DFT results

Formula & Space group & Case & expt. & Method & Remark & Result \\
\hline
Ti3MoAl2 & P-3m1 & +0.75% uniaxial strain along [0001] & - & r²SCAN & - & energy relative to the unstrained cell 0.575 meV/atom; uniaxial stress, positive in tension 1.876 GPa \\
Fe$_{2}$S$_{3}$N & #6 & - & - & AM05 & - & magnetic moment 0.14 μB/atom \\
Ca$_{4}$SbBr$_{5}$ & #12 & - & - & r²SCAN & - & hole mass (harmonic mean over directions) 0.580 m_e \\
wurtzite indium(III) nitride & - & +1.5% isotropic strain within the (0001) plane & InN (F-43m): highest zone-centre phonon = 457 cm⁻¹ (film, Raman scattering) & r²SCAN & without LO-TO splitting & highest zone-center phonon 559 cm-1 \\
MgRuCuZn & Pmmm & - & - & optPBE-vdW & - & formation energy -0.10 eV/atom \\
intermetallic Ta$_{3}$Os & #223 & - & - & PBEsol & - & Poisson's ratio (Hill average) 0.308; longitudinal speed of sound in a polycrystal 4.836 km/s; transverse speed of sound in a polycrystal 2.547 km/s; elastic Debye temperature 331.6 K \\
CaMoS4 & I41/a & - & - & r²SCAN & - & volume 24.2 Å³/atom \\
C$_{4}$H$_{4}$I$_{2}$CdN$_{2}$ & #15 & - & - & HSE06+D3(BJ) & - & calculated band gap 2.72 eV \\
intermetallic Sc$_{4}$PtNi$_{2}$In & #166 & - & - & PBEsol & - & volume 17.4 Å³/atom \\
Pb$_{2}$SnS$_{2}$Te & #164 & - & - & TASK & - & hole mass (harmonic mean over directions) 0.135 m_e \\
rubidium iron fluoride (RbFeF$_{6}$) & #148 & constrained to the KFeF$_{6}$ lattice & - & r²SCAN & - & bulk modulus 37 GPa \\
Ga$_{2}$STe$_{2}$ & #44 & -1.5% isotropic strain within the (100) plane & - & r²SCAN & - & electron effective mass 0.30 m_e \\
mercury nitride (HgN$_{2}$) & #12 & - & - & PBEsol & - & hole mass (harmonic mean over directions) 0.499 m_e \\
zinc indium iron oxide (Zn$_{3}$InFeO$_{6}$) & #160 & - & - & LDA & - & density of states within about 0.4 eV of the Fermi level 0.248 states/eV per atom; spin polarisation near the Fermi level -73.52 %; largest spin moment on one atom 2.342 μB \\
intermetallic Ta$_{3}$NbRu$_{3}$Co & #38 & - & - & PBEsol & doubtful: the average over energy may be far from the value at the Fermi level itself, and can even change the other way & density of states within about 0.2 eV of the Fermi level 0.926 states/eV per atom \\
Cu8SnGe & P422 & +0.5% uniaxial strain along [110] & - & r2SCAN+SOC & - & volume 14.1 Å³/atom \\